Computed values

tetragonal hafnium(IV) oxide by HSE06@PBE => calculated smallest direct gap 6.548 eV; vs experiment: HfO2 (monoclinic, P21/c): smallest direct gap 5.61 eV (powder, 300 K, diffuse reflectance)
orthorhombic CsPbBr3 (space group Pnma), (010) surface, 6.8 Å film by HSE06 hybrid DFT => calculated smallest direct gap 4.423 eV
InAlO3 (space group R3m), (11-20) surface, 11.5 Å film by GGA-PBE => calculated smallest direct gap 1.539 eV
rhombohedral WSSe (space group R3m, no. 160), isolated sheet, 3-layer by optB86b-vdW => calculated smallest direct gap 0.743 eV; vs experiment: WSSe (alloy, P63/mmc): optical gap 1.77 eV (1 layer, micro-photoluminescence peak)
(11-20)-oriented CuPt-ordered In<sub>0.5</sub>Ga<sub>0.5</sub>As surface, 6.3 Å thick by DFT-LDA => calculated smallest direct gap 0.734 eV; vs experiment: In0.5Ga0.5As (alloy, F-43m): band gap 0.72 eV (polycrystal, 300 K, direct, n = 5e16 to 2.5e18 cm-3, photoconductivity)
rhombohedral Zn<sub>2</sub>PI (space group R3m, no. 160), isolated sheet, 1 layer thick by GLLB-SC => calculated smallest direct gap 2.320 eV
4H-SnS2 (space group P63mc), sheet, 3 layers by PBE0@PBE => calculated smallest direct gap 3.080 eV; vs experiment: bulk SnS2 (CdI2 type, P-3m1): smallest direct gap 2.88 eV (single crystal, forbidden direct transitions, optical absorption)
2H-molybdenum(IV) telluride, isolated sheet, 2-layer by vdW-DF-cx => calculated smallest direct gap 1.085 eV; vs experiment: bulk MoTe2 (P63/mmc): smallest direct gap 1.06 eV (spectroscopic ellipsometry)
PbSn3O4 (space group Pmm2) by HSE06@PBE => calculated smallest direct gap 2.474 eV
ferroelectric lithium metaniobate by GGA-PBE => calculated smallest direct gap 3.576 eV; vs experiment: smallest direct gap 4.0 eV (single crystal, 298 K, direct transition)
monoclinic HfSSe (space group P2/m, no. 10), isolated sheet, 3-layer by PBE+D3(BJ) => calculated smallest direct gap 0.581 eV
monoclinic In<sub>3</sub>Se<sub>2</sub>S (space group Cm, no. 8), isolated sheet, 1 layer thick by PBE0@PBE => calculated smallest direct gap 3.161 eV